DFT results

When GaAl2Sb3 (I-4m2, no. 119) is calculated with TASK, the computed smallest direct gap is 1.560 eV.

We ran DFT-PBEsol on MgZn3Se4 (R3m) and found that its energy of formation is -0.8 eV/atom.

We ran DFT (LDA) on HfRu2B2 (I4/mmm, no. 139) (at 4 gigapascals) and found that its density of states within about 0.2 eV of the Fermi level is 0.579 states/eV per atom.

When B2NP (P-4m2, no. 115) is calculated with GFN1-xTB (tight binding), the bulk modulus is 241 GPa.

We ran DFT-PBEsol on La3AuCu2 (P4/mmm) (on the lattice of La3AuZn2) (remark: doubtful) and found that its density of states within about 0.2 eV of the Fermi level is 0.960 states/eV per atom.

When Ti3GaC2 MAX phase is calculated with LAK, the computed band gap is 0.0 eV.

When SnWO5 (Cm, no. 8) is calculated with DD-r²SCANH, the computed band gap is 2.7 eV.

We ran PET-OMat-S (machine-learned potential) on CdZn2Se2Te (P3m1) and found that its bulk modulus is 45 GPa.

When SrHg2Sn2 (I4/mmm) is calculated with DFT (r2SCAN), the lowest optical phonon at the zone centre (negative if imaginary) is -33.12 cm⁻¹.

We ran rev-vdW-DF2 on ordered Hf1.5Zr0.5Ge0.5Si0.5 (C2, no. 5) and found that its density of states within about 0.4 eV of the Fermi level is 0.487 states/eV per atom and its energy of mixing from Hf4GeSi and Zr4GeSi in the I422 structure is -7.202 meV/atom.

We ran DFT (r2SCAN) on Pd3In (Pm-3m, no. 221) (+2% [001] uniaxial strain) and found that its density is 11.25 g/cm³, its mean distance to the nearest neighbour is 2.803 Å, its shortest distance from In to its first shell of neighbours is 2.803 Å, its longest distance from In to its first shell of neighbours is 2.844 Å and its mean transverse strain is -0.867 %.

When MoS3 (Pbcn, no. 60) is calculated with hybrid DFT (HSE06) (remark: doubtful: it relaxed to a cell whose proportions differ from the given one's by over 8%), the volume is 27 Å³/atom.

When MgLa2GaN (P4/mmm, no. 123) is calculated with optPBE-vdW, the computed band gap is 0.0 eV.

When La2O3 (C-form, Ia-3) is measured, the optical gap is 5.6 eV (film, onset of strong absorption, UV absorption edge). We ran HSE12+SOC on La2O3 (P-3m1) (at 8 GPa) and found that its computed smallest direct gap is 5.823 eV.

Experiment gives IrSn2 (Fm-3m) a volume of 21.22 Å³/atom (diffraction). We ran hybrid DFT (HSE06) on IrSn2 (I4/mcm) and found that its volume is 20 Å³/atom.

When MoNi5 (Cmmm, no. 65) (at 8 gigapascals) is calculated with r²SCAN+SOC, the volume is 11 Å³/atom.

When Ba3LaN4 (I4/mmm, no. 139) is calculated with DFT (r2SCAN), the volume is 21 Å³/atom.

We ran HSE03 on SrIr2Si2 (I4/mmm, no. 139) and found that its elastic constant C33 is 141.0 GPa, its elastic constant C44 is 97.36 GPa, its Poisson's ratio (Hill average) is 0.181, its longitudinal speed of sound in a polycrystal is 5.033 km/s, its transverse speed of sound in a polycrystal is 3.140 km/s and its elastic Debye temperature is 395.6 K.

We ran hybrid DFT (HSE06) on MoAl (Pmma) (remark: without LO-TO splitting) and found that its top optical phonon is 372 cm-1.

Measurements on unstrained GdVO4 (I41/a) find a highest zone-centre phonon of 830 cm⁻¹ (Raman). When GdVO4 (P4/nbm, no. 125) (-2% [110] uniaxial strain) is calculated with HISS (remark: without LO-TO splitting), the top optical phonon is 885 cm-1.

When TaTiZnGa (I-4m2, no. 119) is calculated with DFT (r2SCAN), the resistivity times mean free path, ρλ (in the basal plane) is 8.715 10⁻¹⁶ Ω m² and the resistivity times mean free path, ρλ (along c) is 19.19 10⁻¹⁶ Ω m².

Experiment gives unstrained Li3Tl (Fm-3m) a volume of 18.55 Å³/atom (diffraction). We ran PET-OMAD-S (machine-learned potential) on Li3Tl (Fm-3m, no. 225) (ε_biax = +1% in the (111) plane) and found that its volume is 18 Å³/atom.

When YSc2In2N5 (Cm) is calculated with optB88-vdW, the computed band gap is 1.2 eV.

We ran DFT (LDA) on Ta3Mo3Al2C4 (P3m1) (remark: doubtful: it includes the strain energy of another functional's geometry) and found that its energy of formation is -0.3 eV/atom.

When Cs2SnZn2Te4 (C2/m, no. 12) is calculated with PET-MAD-S 1.6 (machine-learned potential), the volume is 36 Å³/atom.

We ran hybrid DFT (HSE06) on Ti2RhNi (P4/mmm, no. 123) and found that its energy of formation is -0.6 eV/atom.

We ran DFT-PBEsol on MgHg5ZnTe7 (R3m, no. 160) (remark: without LO-TO splitting) and found that its top optical phonon is 257 cm-1.

We ran DFT (LDA) on Hf8Rh2AgAu (I4/mmm) (-2% biaxial strain in the (110) plane) and found that its density of states within about 0.4 eV of the Fermi level is 0.619 states/eV per atom.

We ran DFT-PBEsol on MgHgS2 (Pmc21) (remark: doubtful) and found that its mean electronic relative permittivity is 6.204, its mean lattice thermal conductivity at 300 K is 2.138 W/(m K), its mean lattice thermal conductivity at 300 K with a single isotope of each element is 2.162 W/(m K) and its long-wavelength refractive index (mean over directions) is 2.491.

We ran SevenNet-l3i5 (machine-learned potential) on Lu3TaO7 (C2221, no. 20) and found that its lowest optical phonon at the zone centre (negative if imaginary) is 58.11 cm⁻¹.

We ran DFT (r2SCAN) on ScRh2NiB (P4/mmm) (-1.5% biaxial strain in the (110) plane) and found that its lattice constant a is 4.096 Å, its lattice constant c is 3.799 Å, its density is 8.349 g/cm³, its mean distance to the nearest neighbour is 2.138 Å, its shortest distance from B to its first shell of neighbours is 1.899 Å and its longest distance from B to its first shell of neighbours is 2.048 Å.

When Ti5Mo (Cmmm, no. 65) (in the V5Mo lattice) is calculated with hybrid DFT (HSE06), the computed band gap is 0.0 eV.